Simulation summary

| formula | space group | system | functional | remark | atomic volume [Å3/atom] | expt. |
|---|---|---|---|---|---|---|
| chromium tungsten nitride (CrWN2) | Pmm2 | -2% uniaxial strain along [010] | MACE-MPA-0 (machine-learned potential) | - | 9.0 | - |
| ordered Mg0.25Cd0.75Se | Amm2 | +1.5% uniaxial strain along [100] | DFT-PBE | - | 29.2 | - |
| Pd-Hg compound Pd3Hg | Pm-3m | - | DFT-PBEsol | - | 15.7 | - |
| ordered Rb0.4K0.6Cl | C2/m | +1% biaxial strain in the (001) plane | DFT-PBEsol | - | 27.6 | - |
| Ti-Ta-Ru compound TiTaRu2 | P4/mmm | -1% biaxial strain in the (001) plane | PET-MAD-S 1.6 (machine-learned potential) | - | 15.1 | - |
| ordered RuGe0.5Si0.5 | P21 | +1.5% uniaxial strain along [010] | PET-OMat-S (machine-learned potential) | - | 14.0 | - |
| SbFeO3 | R3m | - | DFT-PBEsol | not the ground state | 12.0 | - |
| In2Ga4PAs5 | Pm | - | PET-MAD-S 1.6 (machine-learned potential) | - | 24.2 | - |
| InBO3 | Pmmn | - | MACE-MPA-0 (machine-learned potential) | - | 11.6 | InBO3 (R-3c): volume = 10.36 Å³/atom (296 K, diffraction) |
| marcasite-type RuSb2 | - | +2% biaxial strain in the (001) plane | PET-OMat-S+D3(BJ) (machine-learned potential) | - | 21.7 | unstrained RuSb2 (Pnnm): volume = 21.05 Å³/atom (diffraction) |
| Ru-Pd-Pt-Ni compound RuPdPtNi | Pmmm | - | vdW-DF-cx | - | 13.5 | - |
| PbSiS3 | R3c | +2% uniaxial strain along [0001] | WC | - | 26.9 | - |